Formula; Symmetry; Case; observed; Method; Remark; Result
LaAg4Ga2; Cmmm, no. 65; N in an interstitial position; -; DFT (r2SCAN); -; "E_bind (single N interstitial) 0.06 eV; V(host + one N atom) − V(host) 11.0 Å^3; change in total magnetization of the cell upon insertion of one N atom 0.00 μ_B"
ordered Cd0.5Zn0.5GeP2 (211); I-4, no. 82; -; -; DFT (r2SCAN); -; surface energy σ 0.88 J/m^2
Cu2CdSiTe3Se (001); Cm, no. 8; -; -; r2SCAN+rVV10; -; surface energy σ 0.44 J/m^2
Sc2TiN3 (110); I4/mmm, no. 139; -; -; DFT (r2SCAN); -; workfunction 2.41 eV
La2Ir2Si; C2/c, no. 15; He in an interstitial position; -; DFT (r2SCAN); -; "E_bind (single He interstitial) -1.46 eV; V(host + one He atom) − V(host) 6.4 Å^3; change in total magnetization of the cell upon insertion of one He atom 0.00 μ_B"
La3MgN; Pm-3m, no. 221; -; -; DFT (PBEsol); -; net spin moment 0.00 μB/atom
Cu2WSe4; I-42m, no. 121; -; -; DD-r2SCANH with spin-orbit coupling; -; calculated band gap 2.09 eV
Zr3Cu4Ge2; P-62m; (11-21) surface; -; DFT (r2SCAN); -; r2SCAN molecular adsorption energy of NH3 -1.38 eV
ordered Mg0.875Cd0.0625Zn0.0625O; P4/mmm, no. 123; -; -; hybrid DFT (HSE06); -; calculated energy gap including spin-orbit interaction 4.55 eV
SrIrGa3; I4mm, no. 107; -; -; DFT (r2SCAN); -; bulk modulus K 76 GPa
CuCdVO4; Cmcm, no. 63; -; volume 12.72 Å³/atom (diffraction); r2SCANh; -; volume 12.4 Å^3/atom
Mg2GaPN4; Pmn2_1, no. 31; -; -; a calculation of effective masses (r2SCAN on HSE06's structure, without spin-orbit coupling); -; vertical energy spacing from the valence band edge to the next band below 0.55 eV
Mg4HfTa7N12; P-31m, no. 162; neutral N monovacancy, N-rich growth conditions; -; DFT (r2SCAN); -; E_f 3.62 eV
CuNbO3F; P-1; -; volume 12.44 Å³/atom (diffraction); r2SCAN+rVV10; -; volume 11.4 Å^3/atom
Li7Ba2NiN4; Imm2, no. 44; -; -; DFT (r2SCAN); the magnetic order is undecided; net spin moment 0.07 μB/atom
BaIn2Te4; Cccm; -; -; derived from HSE06, and from the study of doping limits (r2SCAN+rVV10, against HSE06's band edges); -; separation of the n-type and p-type Fermi-level pinning energies 1.74 eV